Calculated properties

KBiZr2O6 in Pmm2 by optB86b-vdW (remark: doubtful) => m_h* (harmonic average over directions) 1.855 mₑ
Ga6AlAs3Sb4 in R3m, rhombohedral by PET-OMat-S (machine-learned potential) => cell volume per atom 27.4 Å3/atom
cristobalite-type BPO4 in I-4, -3% biaxial strain in the (001) plane, other dimensions held by PET-OMat-S (machine-learned potential) => elastic strain energy 7.352 meV/atom, direction-averaged in-plane stress σ_ip (positive for tension) -3.711 GPa
ThPt2Si2 in I4/mmm, tetragonal, (100) in-plane biaxial strain of -1.2% by r2SCAN => N(E) within ~0.2 eV of E_F 0.438 states/eV per atom, elastic strain energy 4.905 meV/atom, direction-averaged in-plane stress σ_ip (positive for tension) -3.705 GPa
CdHgBe2S4 in P3m1, trigonal by HSE06+D3(BJ) => theoretical band-gap energy 2.17 eV
Mn3Ni2AgP3 in Amm2, orthorhombic, (001) in-plane biaxial strain of +1.6% by r2SCAN => N(E) within ~0.2 eV of E_F 0.598 states/eV per atom, spin polarisation in the vicinity of the Fermi level -28.37 %, largest single-site spin moment (m_max) 3.400 Bohr magnetons
RbKH4N2 in Pm, monoclinic, +0.75% uniaxial strain parallel to [100] by LDA => theoretical lowest direct bandgap 2.160 eV
ordered InSb0.75P0.25 in P-43m, cubic, using the In4As3P cell parameters by MACE-MPA-0 (machine-learned potential) => bulk modulus B 84 GPa
InAlS3 in P63/mmc, hexagonal by AM05 => m_h* (harmonic average over directions) 0.782 mₑ
Cu2TlSe2 in I4/mmm, tetragonal by r2SCAN => enthalpy of formation -0.32 eV atom⁻¹ [observed: formation enthalpy = -118.6 kJ/mol (298 K, EMF of cells with a Cu+ solid electrolyte)]
PtAuSn8 in C222 by PBE => cell volume per atom 25.6 Å3/atom
PtZnSn2 in P-3m1 by PBE => DOS at E_F 0.413 states/eV per atom, average v_F 8.537 10⁵ m/s
Ca2TiMnO6 in Fm-3m, cubic, using the Sr2TiMnO6 cell parameters by SevenNet-0 (machine-learned potential) => Hill shear modulus 74.64 GPa, Young's modulus (Voigt–Reuss–Hill average) 188.0 GPa, elastic constant C11 225.7 GPa, elastic constant C12 82.23 GPa, elastic constant C44 76.63 GPa, Poisson's ratio from the Hill-averaged bulk and shear moduli 0.259
La2ZnTiO6 in Fm-3m, cubic by rVV10+U (remark: doubtful) => m_h* (harmonic average over directions) 0.852 mₑ
Te3O4 in Pmmm, orthorhombic, pressure: 4 GPa by HSE03 => theoretical lowest direct bandgap 1.033 eV
CsSb2Se4 in P-1, triclinic, (001) in-plane biaxial strain of +1% by HSEsol (remark: doubtful: the step to a band edge, which was taken from another method's bands, may not hold here) => theoretical band-gap energy 1.39 eV